Simulation summary

formula, symmetry, system, functional, remark, result, lab value
CaGa2O4, Pna21, -, PBE+D3, -, ΔHf -2.28 eV atom⁻¹, -
PGO, No. 143, -, rev-vdW-DF2, -, bulk elastic modulus 38 GPa, "bulk modulus 39.51 GPa (trigonal, single crystal, 298 K, Hill average of single-crystal constants, adiabatic, ultrasonic pulse)"
niggliite (PtSn), -, -, "PET-OMATPES (a learned potential that was trained on r²SCAN), at its own relaxed structure and not DFT's", -, ΔHf -0.60 eV atom⁻¹, "formation enthalpy -117 kJ/mol (NiAs type, 298 K)"
α-disodium molybdate, -, -, PBEsol, -, low-frequency dielectric constant 6.4, "static permittivity 4.1 (ceramic, microwave, 13.394 GHz)"
rock-salt baria, -, -, revPBE+D3, -, elastic constant C33 124 GPa; elastic constant C44 34.2 GPa; elastic constant C66 34.2 GPa, "C44 34.4 GPa (cubic, single crystal, 298 K)"
CsCl-type CuY, -, -, PBEsol, -, a-axis lattice constant 3.426 Å, a = 3.477 Å (300 K)
orthorhombic perovskite samarium ferrite, -, geometry optimized at the r²SCAN+U level, HSE06, 4f levels left out, calculated E_gap 3.63 eV, optical gap 2.06 eV
Ca4GdO(BO3)3, Cm, -, PBEsol, -, volume per atom 12.3 Å³/atom, volume 12.49 Å³/atom (diffraction)
chalcopyrite copper thiogallate, -, -, MS2, -, bulk elastic modulus 84 GPa, bulk modulus 94 GPa (chalcopyrite)
matlockite-type lead bromide fluoride, -, -, PBEsol, -, calculated E_gap 2.46 eV, -
C15 Zn2Zr, -, -, MS2, -, Zr spin moment 0.60 μ_B, -
half-Heusler HoNiSb, -, -, AM05, -, ΔHf -0.94 eV atom⁻¹, -